Computed values

formula  symmetry  case  method  remark  result  experiment
As₃Ga₆InSb₄  Imm2, no. 44  neutral antimony monovacancy (site 1 of 4), 28-atom host supercell  HSE06  -  computed ε(lowest unoccupied) − ε(highest occupied) 0.000 eV  -
Hf₂Rh₃Ti  P4/mmm, no. 123  (101) face, 8.8 Å slab  HSE06  -  density of states within about 0.2 eV of the Fermi energy 0.598 states/eV per atom  -
AgAl₁₂Cu  C2/m, no. 12  -  EAM (force field)  -  V/N 16.3 Å³ per atom  -
gold  Im3̄m, no. 229  substitutional beryllium atom, substituted fraction x = 1/32  PBEsol  -  energy of substitution 0.10 eV  -
Co5NiAl6  P2/m  -  PBEsol  -  density of states within about 0.4 eV of the Fermi energy 0.543 states/eV per atom  -
SrCa8Mg4  C2/m  -  r²SCAN  -  density of states within about 0.4 eV of the Fermi energy 0.931 states/eV per atom  -
Pd₃Si₄Sr₂Zn  C222, no. 21  nickel-on-palladium substitution (4-fold site), substituted fraction x = 1/9  HISS  -  density of states within about 0.4 eV of the Fermi energy 0.305 states/eV per atom  -
rhombohedral trinickel carbide  -  tantalum-on-nickel substitution, 16.7% Ta doping  r²SCAN  doubtful: the average over energy may be far from the value at the Fermi level itself, and can even change the other way  density of states within about 0.4 eV of the Fermi energy 0.539 states/eV per atom  -
silver potassium carbonate  Ibca, no. 73  nitrogen-on-oxygen substitution (4-fold site), substituted fraction x = 1/12  r2SCAN+D3(BJ)-ATM  -  total magnetic moment per cell 1 μ_B; maximum spin magnetic moment on a single atom 0.412 μ_B  -
Co₃NiRu₂  P3m1, no. 156  -  PBEsol  -  total magnetic moment per atom 0.84 μ_B/atom  -
BiCuP₂Se₆  R3̄, no. 148  two-dimensional crystal, 2 ML  HSEsol  -  computed bandgap energy 2.15 eV  bulk BiCuP2Se6 (P-31c): band gap = 1.2 eV (powder, 295 K, diffuse reflectance)
nickel monogermanide  P4/nmm, no. 129  iron-on-nickel substitution, substituted fraction x = 1/16  r²SCAN  -  energy of substitution 0.85 eV  -
CoIrTi₆  I4/mmm, no. 139  (100) face, 10.6 Å slab  PBEsol  -  surface formation energy 2.01 J/m²  -
Nb₂Si₂V  P4/mbm, no. 127  -  r2SCAN+SOC  -  V/N 15.0 Å³ per atom  -
CrRbSe₄Sn  Pm, no. 6  -  LC-ωPBE  -  computed widest gap in the density of states around EF 5.810 eV; computed ε(lowest unoccupied) − ε(highest occupied) 5.810 eV; maximum spin magnetic moment on a single atom 3.112 μ_B  -
FeCo2PtN  P4/mmm  -  PBEsol+DMFT  -  highest long-lived on-site d-electron moment in the paramagnetic (PM) phase 2.460 μ_B; maximum instantaneous local moment of a d shell 2.739 μ_B  -